Computed values

orthorhombic B2CoFe [Pmn21, #31] | PET-OMat-S (machine-learned potential) (remark: without LO-TO splitting) | highest zone-center phonon: 730 cm-1
K4ZnAsP [R3m] | MACE-MPA-0 (machine-learned potential) | elastic Debye temperature: 189.9 K
cubic FeNi6Pt [Fm-3m, #225], platinum-site gold, 1 out of 4 | PBEsol | density of states within about 0.4 eV of the Fermi level: 1.180 states/eV per atom | spin polarisation near the Fermi level: -54.73 % | largest spin moment on one atom: 2.953 μB
trigonal AlGa2Sb3 [P3m1, #156], (11-20) face, film 6.6 angstroms in thickness | PET-MAD-S 1.6 (machine-learned potential) | surface energy: 0.62 J/m2
B32 LiZn | PBEsol | density of states within about 0.2 eV of the Fermi level: 0.306 states/eV per atom | mean Fermi velocity: 10.13 10⁵ m/s
monoclinic ordered Ga0.5Al1.5O3 [Cm, #8], oxygen-site phosphorus (site 1 of 6), 1 out of 18 | r2SCAN+D3(BJ) | net spin moment of the cell: 1 μB | largest spin moment on one atom: 0.298 μB
MgCd3O4 [Pm-3m] | r2SCAN | theoretical band gap: 0.46 eV
MgZnO2 [P3m1], (11-20) surface, 4.9 Å film | revPBE (remark: doubtful: it includes the strain energy of another functional's geometry) | surface energy: 1.21 J/m2
CrGeTe2 [Pnnm], (100) surface, 6.8 Å film | PBE | theoretical band gap: 0.00 eV
trigonal AsBrCd2 [P3m1, #156] | PBEsol | formation energy: -0.32 eV/atom
zincblende CdS, neutral interstitial cadmium, supercell of 32 atoms, under cadmium-rich conditions | PBE | formation energy: 2.50 eV
hexagonal Li3P [P63/mmc, #194], (10-10) face, film 14.6 angstroms in thickness | MACE-MPA-0+D3(BJ) (machine-learned potential) | surface energy: 1.77 J/m2
trigonal CCrHf2N2 [P3m1, #156], (11-20) face, film 4.8 angstroms in thickness | PBEsol | mean distance to the nearest neighbour: 2.026 Å | distance between the film's outermost nuclei: 3.258 Å | shortest distance between two atoms: 1.805 Å
hexagonal AgIn3 [P63/mmc, #194], silver-site nickel, 1 out of 6 | r2SCAN | density of states within about 0.4 eV of the Fermi level: 0.408 states/eV per atom
K2NaAlH6 [Fm-3m] | PBEsol+D3(BJ) | volume: 12.1 Å³/atom
trigonal Te [P3121] | PBE | lattice constant a: 4.512 Å | lattice constant c: 5.959 Å | density: 6.051 g/cm³ | mean distance to the nearest neighbour: 2.892 Å | mean distance from Te to its 2 nearest neighbours: 2.892 Å [measured: a = 4.457, c = 5.927 Å (trigonal (A8)), density = 6.24 g/cm³ (hexagonal (trigonal symmetry), 298 K)]
tetragonal Na3PSe4 [P-421c, #114], (1 0 0) face, film 11.1 angstroms in thickness | MACE-MPA-0+D3(BJ) (machine-learned potential) | surface energy: 0.46 J/m2
B1 CNb, (0 0 1) face, film 11.2 angstroms in thickness | PW91 | work function: 3.72 eV [measured: CNb (Fm-3m): work function = 4.1 eV]
hexagonal SeTi [P63/mmc, #194], (10-10) face, film 11.6 angstroms in thickness | SevenNet-l3i5 (machine-learned potential) | surface energy: 0.49 J/m2
monoclinic Cl3CsSr [Cm, #8] | LAK (remark: doubtful) | volume: 36.2 Å³/atom
NiSi2 [Fm-3m], Sb substituting for Si, 1 in 16 | r2SCAN+rVV10 | substitution energy: 2.02 eV
monoclinic AlCrN5Ti3 [Cm, #8] | PET-OMat-S (machine-learned potential) | formation energy: -1.37 eV/atom
Zn2SSe [R3m], neutral Zn vacancy (next to 3 S and 1 Se), 28-atom cell | r2SCAN (remark: doubtful: the moment doesn't fit the electron count, so bands are partly filled on this k-mesh) | theoretical widest gap near the Fermi level: 2.334 eV | theoretical gap between filled and empty levels: 0.000 eV
orthorhombic ordered NiGe0.5Si0.5 [Pmn21, #31], (0 1 0) face, film 16.0 angstroms in thickness | PBE | mean distance to the nearest neighbour: 2.327 Å | distance between the film's outermost nuclei: 15.24 Å | shortest distance between two atoms: 2.265 Å